First-principles data

At the r²SCAN level, CuBO2 [I-4m2] shows a formation enthalpy of -1.65 eV per atom.
At the an optimally tuned hybrid (PBE-based) level, TlCu3In6SiTe13 [P1, #1] shows a tuned short-range Hartree–Fock exchange fraction of 31.1 % and a Wannier function spread (tuning orbital) of 3.27 Å².
According to r²SCAN, TlAg3S2 [P-3m1, #164] has a calculated VBM–CBM gap of 1.33 eV.
According to r²SCAN, Tb11CdAuGe11O42 [P-3m1, #164] has a V/N of 11.3 Å³ per atom.
According to r2SCAN+rVV10, Zn2BeTe3 [Cmc2_1, #36] has a calculated minimum direct band gap of 2.23 eV.
According to r²SCAN, LiSnBi3 [R3m, #160] has a formation enthalpy of -0.09 eV per atom.
According to r²SCAN, rock-salt RbH [Fm-3m] has an incompressibility of 12 GPa. When it is measured, the bulk modulus is 10 GPa (powder, high-pressure X-ray diffraction).
At the r²SCAN level, bixbyite gadolinium(III) oxide shows an incompressibility of 142 GPa. When Gd2O3 (Ia-3) is measured, the bulk modulus is 188 GPa (cubic C-type, pressure derivative fixed at 4).
At the r²SCAN level, KNa5AlAs3 [P2_1/c, #14] shows a V/N of 25.2 Å³ per atom.
According to GGA-PBEsol, Ti3Re2Ge3 [P6_3/mcm, #193] has a Δω = ω(compressed) − ω0 of the highest Raman-active mode at 1% linear compression of 18.0 cm^-1.
At the HSE level, Rb2BrCl5 [P2_1/m, #11] shows a calculated VBM–CBM gap of 3.78 eV.
According to r²SCAN, Nb3C4 [Pm-3m, #221] has a shear modulus G of 148 GPa and a Young's modulus E of 374 GPa.
According to HSE, BeAsP [C2/c, #15] has a calculated VBM–CBM gap of 1.16 eV.
At the DD-r2SCANH with spin-orbit coupling level, CsNaV2O6 [C2/c, #15] shows a calculated VBM–CBM gap of 6.51 eV.
According to r2SCAN+rVV10, ThAsS(001) [P4/nmm, #129] has a work function of 3.44 eV.
According to r2SCAN+rVV10, BaCdTe2 [P3m1, #156] has a low-frequency dielectric constant of 13.2.
According to r²SCAN, Cs3SrBiZrTe3 [P2_1, #4] has a κL along a at 300 K (BTE, r2SCAN) of 0.28 W m-1 K-1, a lattice thermal conductivity along the b axis at 300 K (BTE, r2SCAN) of 0.29 W m-1 K-1, a lattice thermal conductivity along [001] at 300 K obtained by solving the BTE with r2SCAN force constants of 0.28 W m-1 K-1, a Λ at κ_cum/κL = 0.5 (r2SCAN phonon BTE, 300 K) of 11.6 nm, an average LTC at 300 K excluding isotope scattering, from r2SCAN Boltzmann transport calculations of 0.28 W m-1 K-1 and a four-phonon scattering fraction for heat-carrying modes at 300 K from the Boltzmann transport equation with r2SCAN of 13.6 %.
According to Boltzmann equation in PET-MAD, on a structure that the potential relaxed and DFT didn't, Na6Bi2Mg3HgO12 [P2, #3] (temperature: 300) has a Tr(κL)/3 at 300 K (BTE, ML interatomic potential) of 2.23 W m-1 K-1, a highest principal lattice thermal conductivity at 300 K from the Peierls–Boltzmann equation with a machine-learned force field of 2.74 W m-1 K-1, a min. principal κL (300 K, BTE, MLIP) of 1.82 W m-1 K-1, a MLIP-based Boltzmann-transport lattice thermal conductivity anisotropy (highest/lowest direction) at 300 K of 1.51, a mean phonon thermal conductivity κph at 300 K for isotopically pure material (Boltzmann transport, machine-learned force field) of 2.24 W m-1 K-1 and an average phonon linewidth-to-frequency ratio at 300 K from the Boltzmann transport equation with a machine-learned interatomic potential of 2.76 %.
At the HSE level, theta-aluminium oxide shows a V/N of 9.3 Å³ per atom. When it is measured, the volume is 9.37 Å³/atom (diffraction).
At the HSE level, B19C2N19 [R3m, #160] (no spin) shows a volumetric mass density of 3.54 g/cm^3.
At the r²SCAN level, LiCuSb2Te4(0001) [R3m, #160] (remark: may be polar) shows an E_surf of 0.24 J/m2.
At the r²SCAN level, Mg4CrS5 [Cc] shows a volumetric mass density of 2.97 g/cm^3, a decomposition energy (negative if stable) of 22 meV/atom and a cohesive energy of 4.00 eV per atom.
At the r2SCAN+U level, Ba4SrFeTa2O12 [C2/m, #12] shows a total magnetic moment per atom of 0.00 μ_B/atom.
At the r²SCAN level, Fe2Rh(105) [I4/mmm, #139] shows a work function of 4.35 eV.